First-principles data

With HSE06, we obtain for tetragonal RaAuSeF (P4/nmm, tetragonal) ((110) plane strained biaxially by -1%) a volume of 23.4 Å³ per atom. Calculations on tetragonal Ti₂VSi₂ (P4/mbm, tetragonal) (uniaxial [110] strain of -1%) with r2SCAN yield a lattice constant a of 6.418 Å, a lattice constant c of 3.488 Å, a density of 4.689 g/cm³, a mean distance to the nearest neighbour of 2.446 Å, a shortest distance from Ti to its first shell of neighbours of 2.498 Å and a longest distance from Ti to its first shell of neighbours of 2.625 Å. Calculations on monoclinic VRh (P2/m, monoclinic) ((001) plane strained biaxially by +2%) with LDA yield a density of states within about 0.2 eV of the Fermi level of 0.764 states/eV per atom, an energy relative to the unstrained cell of 15.45 meV/atom and a mean in-plane stress, positive in tension of 8.679 GPa. With r2SCAN+rVV10, we obtain for hexagonal SnSe (P6₃mc, hexagonal) a calculated smallest direct gap of 0.207 eV. In experiments on SnSe (orthorhombic, Pnma), the smallest direct gap is 1.2 eV (300 K). With HISS, we obtain for Ta3Ga (Pm-3n) a density of states within about 0.2 eV of the Fermi level of 1.061 states/eV per atom. Calculations on zinc-blende SiGe (F4̄3m, cubic) (uniaxial [110] strain of +2.25%) with PET-OMat-S (machine-learned potential) yield an energy relative to the unstrained cell of 4.247 meV/atom and a uniaxial stress, positive in tension of 2.788 GPa. With PBEsol, we obtain for Mg2Co3Ga (R-3m) a density of states within about 0.2 eV of the Fermi level of 0.893 states/eV per atom, a spin polarisation near the Fermi level of -51.74 %, a shear modulus (Hill average) of 62.75 GPa, a Young's modulus (Hill average) of 161.1 GPa, an elastic constant C11 of 219.5 GPa and an elastic constant C12 of 95.98 GPa. Calculations on rhombohedral MnSc₂O (R3m, rhombohedral) with r2SCAN+rVV10 yield a volume of 15.1 Å³ per atom. With PBEsol, we obtain for monoclinic Sn₇Se₂Te₅ (C2/m, monoclinic) (fixed Pb₇Se₂Te₅ cell) a mean distance to the nearest neighbour of 3.097 Å and a mean distance from the Sn site to its 6 nearest neighbours of 3.175 Å. With mBEEF, we obtain for cubic Sc₆SiGeC₂ (Fm3̄m, cubic) a volume of 17.5 Å³ per atom. Calculations on cubic Sn₄BN₃ (Pm3̄m, cubic) with AM05 yield a lowest optical phonon at the zone centre (negative if imaginary) of 66.27 cm⁻¹. With HSE06, we obtain for Ag2CO3 (P21/m) a volume of 13.6 Å³ per atom. Experimentally, it has a volume of 12.57 Å³/atom (diffraction). With HISS, we obtain for orthorhombic Ir₆Zn₃ZrAl₂ (Immm, orthorhombic) ((100) plane strained biaxially by +1.5%, remaining dimensions unchanged) a calculated band gap of 0.00 eV. With PBEsol, we obtain for Ta2ZnAl (Amm2) (remark: without LO-TO splitting) a top optical phonon of 383 cm⁻¹. With LDA (VWN), we obtain for cubic Ba₃MgO₄ (Pm3̄m, cubic) a mean electron mass of 0.24 electron masses. With SCAN+rVV10, we obtain for tetragonal BaCdTe₂ (I4̄m2, tetragonal) an energy of formation of -1.15 eV per atom. With r2SCAN+D3(BJ)-ATM, we obtain for LiBC4N4 (P-43m) a volume of 16.3 Å³ per atom. Calculations on orthorhombic HfTaCN (Pmma, orthorhombic) with OFR2 yield a density of states within about 0.2 eV of the Fermi level of 0.277 states/eV per atom. With r2SCAN, we obtain for hexagonal RbLuTe₂ (P6₃/mmc, hexagonal) a mean lattice thermal conductivity at 300 K of 2.260 W/(m K), a lattice thermal conductivity across the c axis at 300 K of 2.720 W/(m K), a lattice thermal conductivity along the c axis at 300 K of 1.340 W/(m K) and a mean lattice thermal conductivity at 300 K with a single isotope of each element of 2.284 W/(m K). Calculations on rhombohedral FePbF₆ (R3̄, rhombohedral) (fixed FeSnF₆ cell) with PET-OMat-S (machine-learned potential) (remark: without LO-TO splitting) yield a top optical phonon of 456 cm⁻¹. With HSE06, we obtain for monoclinic Cd₃Zn₂Se₃STe (Cm, monoclinic) (uniaxial [010] strain of +2%) a calculated band gap of 1.41 eV. With HSE06, we obtain for tetragonal LaRuCuB₂ (I4̄m2, tetragonal) a density of states within about 0.2 eV of the Fermi level of 0.324 states/eV per atom, a shear modulus (Hill average) of 78.61 GPa, a Young's modulus (Hill average) of 196.9 GPa, an elastic constant C11 of 271.6 GPa, an elastic constant C12 of 105.2 GPa and an elastic constant C13 of 74.32 GPa. Calculations on hexagonal LaIr₃Ni₂ (P6/mmm, hexagonal) with r2SCAN yield an energy of formation of -0.45 eV per atom. Calculations on LaCu (R-3m) with MS1 (remark: doubtful) yield a mean Fermi velocity of 2.707 10⁵ m/s. With SOGGA, we obtain for Ba2SrIn2As2P2 (Cm) a volume of 27.8 Å³ per atom. Calculations on Ta2WVC4 (Pmm2) with PBEsol yield a density of 12.72 g/cm³, a mean distance to the nearest neighbour of 2.174 Å, a lattice constant a of 2.950 Å, a lattice constant b of 5.609 Å, a lattice constant c of 5.084 Å and a mean distance from the W site to its 6 nearest neighbours of 2.181 Å. With r2SCAN, we obtain for tetragonal LuTiSn (P4/nmm, tetragonal) a density of states within about 0.2 eV of the Fermi level of 0.800 states/eV per atom, a Drude plasma energy (mean over directions) of 2.498 eV, a Drude plasma energy (in the basal plane) of 2.752 eV, a Drude plasma energy (along c) of 1.890 eV, a resistivity times mean free path, ρλ (mean over directions) of 23.63 10⁻¹⁶ Ω m² and a resistivity times mean free path, ρλ (in the basal plane) of 19.28 10⁻¹⁶ Ω m². Calculations on orthorhombic AgCu₂Bi (Pmmn, orthorhombic) with WC yield a calculated band gap of 0.00 eV. Calculations on monoclinic CdHg₂TeSSe (P2₁, monoclinic) with r2SCAN+D3(BJ) yield an energy of mixing from CdHg2S2Se and CdHg2Te2Se in the Cmc21 structure of 5.538 meV/atom. With LDA+U, we obtain for cubic Cd₆TiO₈ (Fm3̄m, cubic) (remark: without LO-TO splitting) a top optical phonon of 582 cm⁻¹. Calculations on LuWF6 (Fm-3m) with HSE06 yield an energy of formation of -2.82 eV per atom. With MACE-MPA-0 (machine-learned potential), we obtain for W7Ge (Pm-3) a longitudinal speed of sound in a polycrystal of 5.039 km/s, a transverse speed of sound in a polycrystal of 2.353 km/s and an elastic Debye temperature of 314.5 K.